DFT results

Within LDA, Br<sub>2</sub>ClMn (Ama2) is found to have a volume of 22 Å³/atom.

CuF<sub>8</sub>Mg<sub>2</sub>Sr (Cmmm) was studied in r²SCAN, where its volume equals 13 Å³/atom.

Within GGA-PBEsol, CoFe<sub>2</sub>MnNi (Fmm2) is found to have a lowest zone-center optical phonon frequency (negative if imaginary) of -81.20 cm⁻¹.

Hf<sub>3</sub>In<sub>2</sub> (R-3m) was studied in SCAN+rVV10, where its volume equals 21 Å³/atom.

Within GGA-PBEsol, Y4Pt3Ga (Pmm2) (+2% biaxial strain in the (001) plane) is found to have a DOS near E<sub>F</sub> (about ±0.2 eV) of 0.637 states/eV per atom, a strain energy of 6.570 meV atom⁻¹ and a mean in-plane normal stress in the tension-positive convention of 2.455 GPa.

CoGeO<sub>3</sub> (cobalt metagermanate) (R32) (AFM, alternating (10-10) planes) was studied in BEEF-vdW (remark: doubtful: it includes the strain energy of another functional's geometry), where its E − E(FM start) equals -1.26 meV per Co atom.

Within r²SCAN, CdTe<sub>2</sub>Zn (R3m) is found to have a theoretical E<sub>gap</sub> of 1.2 eV.

F<sub>4</sub>H<sub>2</sub>K<sub>3</sub>Sc (C2/m) was studied in AM05 (remark: doubtful: it includes the strain energy of another functional's geometry), where its enthalpy of formation equals -2.2 eV atom⁻¹.

Co<sub>3</sub>Fe (Pmmn) was studied in GGA-PBEsol (remark: doubtful: the run may have ended in a false, metastable or unconverged electronic or spin state), where its crystal density equals 9.415 g/cm^3, its average distance from each atom to its closest neighbor equals 2.422 Å, its a equals 3.947 Å, its b-axis lattice constant equals 4.884 Å, its lattice parameter c equals 8.512 Å and its average nearest-neighbor distance at the 12-coordinate Co site equals 2.439 Å.

BaGe3O4 (P-62c) (+0.8% biaxial strain in the (10-10) plane) was studied in r²SCAN, where its harmonic mean of the directional hole effective masses equals 0.841 mₑ, its strain energy equals 0.606 meV atom⁻¹ and its mean in-plane normal stress in the tension-positive convention equals 0.855 GPa.

Within SevenNet-0 (machine-learned potential), CdCr2TiO6 (R3) (remark: without LO-TO splitting) is found to have a highest-frequency Γ mode without LO–TO splitting of 629 cm⁻¹.

Within r²SCAN, InSb (indium(III) antimonide) (Cmcm) (-0.5% (010) biaxial strain) is found to have a volume of 29 Å³/atom. In experiments on unstrained InSb (F-43m), the volume is 34.12 Å³/atom (diffraction).

GeLiNbRu (F-43m) was studied in GGA-PBEsol, where its crystal density equals 8.201 g/cm^3, its average distance from each atom to its closest neighbor equals 2.620 Å, its a equals 6.051 Å and its average nearest-neighbor distance at the 8-coordinate Ge site equals 2.620 Å.

Within GGA-PBEsol, MgNi<sub>9</sub>Y<sub>2</sub> (R3m) (remark: without LO-TO splitting) is found to have a highest-frequency Γ mode without LO–TO splitting of 329 cm⁻¹.

Mn2FeAs (F-43m) was studied in GGA-PBEsol, where its volume equals 11 Å³/atom.

Within r²SCAN, LiMgNaSe<sub>4</sub>Zr (P2/m) (-1.5% [100] uniaxial strain, lateral dimensions fixed) is found to have an average electron effective mass of 0.48 mₑ.

Co<sub>8</sub>Cu<sub>4</sub>SiSn<sub>3</sub> (R-3m) was studied in GGA-PBEsol, where its crystal density equals 9.585 g/cm^3, its average distance from each atom to its closest neighbor equals 2.423 Å, its a equals 4.075 Å, its lattice parameter c equals 40.10 Å and its average nearest-neighbor distance at the 14-coordinate Cu site equals 2.666 Å.

Within r²SCAN, CTi<sub>6</sub> (P-31m) (same cell size and shape as Hf<sub>6</sub>C) is found to have a theoretical E<sub>gap</sub> of 0.0 eV.

Ni<sub>2</sub>TiZr (C2/m) was studied in LDA, where its DOS near E<sub>F</sub> (about ±0.2 eV) equals 0.670 states/eV per atom.

PdPtSi<sub>2</sub> (P4mm) was studied in MACE-MPA-0 (machine-learned potential), where its enthalpy of formation equals -0.6 eV atom⁻¹.

Cd<sub>5</sub>SSe<sub>5</sub>Zn (P3m1) was studied in PET-MAD-S 1.6 (machine-learned potential), where its volume equals 27 Å³/atom.

AlBrI2 (P-1) (at 4 GPa) was studied in HSE06+D3, where its a equals 6.640 Å, its b-axis lattice constant equals 6.821 Å, its lattice parameter c equals 7.392 Å, its crystal density equals 4.782 g/cm^3 and its average distance from each atom to its closest neighbor equals 2.376 Å.

OPb<sub>3</sub>Sn (Pm-3m) was studied in GGA-PBEsol, where its B<sub>0</sub> equals 62 GPa.

Within r2SCAN+rVV10+SOC, BiS<sub>6</sub>SbSc<sub>2</sub> (Cm) (remark: doubtful: it includes the strain energy of another functional's geometry) is found to have an enthalpy of formation of -1.3 eV atom⁻¹.